Simulation summary

Task: estimate the DFT (r2SCAN) result for TiHf2TaO8 in Pmmm (remark: doubtful).
Answer: electronic DOS in a window of about ±0.4 eV centered on the Fermi energy 0.298 states/eV per atom

Task: estimate the PBE0@PBE result for delta-CsPbI3 in Pnma.
Answer: calculated bandgap 3.84 eV

Task: estimate the GW (G0W0 from PBE) result for InAlO3 in R-3c.
Answer: calculated minimum vertical band gap 3.659 eV

Q: What does rev-vdW-DF2 give for CrTaTe4 in P2/m (+1% strain applied along the [010] axis)?
A: The atomic volume is 26.6 Å3/atom.

Task: estimate the GW (G0W0 from PBE) result for tantalum dioxide fluoride (TaO2F) in P4/mmm.
Answer: calculated minimum vertical band gap 4.223 eV
As measured, TaO2F (Pm-3m) has an optical gap of 4.1 eV (powder, diffuse reflectance).

Task: estimate the DFT (PBEsol) result for aluminum orthoniobate (AlNbO4) in Imm2 (biaxial ε_∥ = +2%, (001) plane).
Answer: E(ε) − E(0) 4.505 meV per atom and average in-plane stress (σ_xx + σ_yy)/2 (tensile > 0) 2.173 GPa

Task: estimate the DFT-LDA result for Ti3C2Al in P6_3/mmc.
Answer: electronic DOS in a window of about ±0.4 eV centered on the Fermi energy 0.338 states/eV per atom

Task: estimate the DFT-LDA result for KMgSb in P4/nmm (remark: without LO-TO splitting).
Answer: highest Γ-point phonon frequency 272 1/cm

Q: What does rSCAN give for perovskite KZnF3 in Pm-3m (+2% uniaxial strain along [001]) (remark: doubtful)?
A: The orientationally averaged effective hole mass (harmonic average) is 1.127 m0.

Q: What does DFT (PBE) give for CaF2-type cobalt disilicide (+2% strain applied along the [111] axis)?
A: The lattice constant a is 5.373 Å, the density is 4.931 g/cc, the nearest-neighbor distance averaged over all atoms is 2.322 Å, the shortest Co–neighbor distance in the first coordination shell is 2.322 Å, the largest Co–ligand distance in the first coordination shell is 2.341 Å and the average lateral strain is -0.581 %.
Measurements on unstrained CoSi2 (Fm-3m) find a density of 4.9 g/cm³ (300 K). Measurements on unstrained CoSi2 (fluorite, Fm-3m) find a = 5.36 Å (298 K).

Task: estimate the DFT-LDA result for CrWB2 in Amm2.
Answer: density 11.74 g/cc, nearest-neighbor distance averaged over all atoms 2.008 Å, lattice constant a 2.972 Å, b-axis length 3.026 Å, cell parameter along the c axis 8.100 Å and average nearest-neighbor distance at the 7-coordinate Cr site 2.241 Å

Q: What does LAK give for orthorhombic ZnSiN2 in Pna21 (at 5 GPa)?
A: The calculated minimum vertical band gap is 4.777 eV.

Task: estimate the MACE-MPA-0 (machine-learned potential) result for Pb3C2Ge in P3m1.
Answer: c44 14.49 GPa, Poisson's ratio (Voigt–Reuss–Hill average) 0.361, longitudinal sound speed in the polycrystalline material 2.932 km/s, aggregate shear-wave velocity V_S 1.369 km/s and elastic Debye temperature θ_D 162.4 K

Q: What does LAK give for Ca2TiSnO6 in Fm-3m?
A: The atomic volume is 12.4 Å3/atom.

Q: What does hybrid DFT (HSE06) give for a sheet of BiSbTa2O4S4?
A: The calculated minimum vertical band gap is 3.093 eV.

Task: estimate the PBE+D3(BJ) result for wurtzite AlAs in P63mc.
Answer: atomic volume 22.8 Å3/atom
Measurements on AlAs (F-43m) find a volume of 22.67 Å³/atom (diffraction).